Calculated properties

Compound	Space group	Case	Theory	Remark	net spin moment [μ_B/atom]	observed
Ru2Sr3O7	I4/mmm, tetragonal	-1% biaxial strain in the (110) plane	r²SCAN	-	0.34	-
Fe2Mn	Fmmm, orthorhombic	+1.6% biaxial strain in the (001) plane, other dimensions held	GGA-PBEsol	-	1.69	-
H4FeO2Br2	C2/m	spins up-up-down-down	HSE	-	0.00	-
VMnAl2	P4/mmm	+3% biaxial strain in the (001) plane	r²SCAN	-	0.83	-
Fe2Pd3Au	P4/mmm	spins ferromagnetic	GGA-PBEsol	-	1.14	-
Ni4CuCo3	Cm, monoclinic	-	r²SCAN	-	1.06	-
Mn2BaGe2	I4/mmm, tetragonal	spins ferromagnetic	PBEsol+SOC	-	0.85	-
MoAu4	C2/m	-1% biaxial strain in the (010) plane	rMS-RPBEl	-	0.00	-
CrPTe3	C2/m, monoclinic	-1% biaxial strain in the (001) plane	LDA	-	0.55	-
UAsTe	P4/nmm	+3% biaxial strain in the (001) plane	LDA	-	0.70	unstrained UAsTe (I4/mmm): saturation moment per atom = 0.43 μB (magnetization)
NiPd2RhFe4	P4/mmm, tetragonal	-	OFR2	-	1.67	-
VPt3Se4Te4	P3m1	spins alternating (10-10) planes	r2SCAN+D3(BJ)	-	0.00	-
Ga6Zn6Fe	C2/m, monoclinic	-	TPSS	-	0.08	-
Ca2MnCl6	R-3	-	PBEsol+U+SOC	-	0.56	-
Sn2CrO6	P42/mnm, tetragonal	-2.4% uniaxial strain along [110]	LDA	-	0.22	-
MnBSbO	Pmc21, orthorhombic	-	GGA-PBEsol	-	0.00	-
CuTa2O6	P42/mnm	-4.5% uniaxial strain along [110]	r²SCAN	-	0.11	-
MnSe2	R-3m	-	LDA	-	0.92	MnSe2 (P-3m1): saturation moment per atom = 1.3 μB (monolayer, film, approximate, MBE-grown on GaSe-seeded GaAs)
ErAgTe2	P-421m	at 4 GPa	N12-SX	-	0.75	-
PtCoBr6	C2/m, monoclinic	spins alternating (010) planes	LDA	-	0.00	-
VPt	Pm-3m	-	PBEsol+SOC	-	0.96	-
Fe2Ba2O5	P4/mmm, tetragonal	spins up-down-up-down	PBEsol+U	-	0.00	-
GaFe2C	P63/mmc, hexagonal	-	SCAN	not the ground state	0.77	-
CaMnZnF6	P312	-	GGA-PBEsol	-	0.56	-
Ti5VFe6	Immm	-	GGA-PBEsol	-	0.02	-
UFeS3	Cmcm	+0.8% uniaxial strain along [001]	r²SCAN	doubtful: the cell isn't fully relaxed	1.20	-
Ir2RuCr	P4/mmm, tetragonal	-	r2SCAN+SOC	doubtful	0.24	-
Rb2MnH4	I4/mmm	on the lattice of Rb2MgH4	LDA	-	0.57	-
Cr8Co	I4/mmm	+4.5% biaxial strain in the (001) plane	GGA-PBEsol	-	0.29	-
Ga3Co2Mn	P4/mmm, tetragonal	-	PBEsol+SOC	-	0.42	-
Sn2MoS4Se2	C2/m, monoclinic	-	HSE	-	0.22	-
Al5CuMn4	P4/mmm, tetragonal	-	r²SCAN	-	1.08	-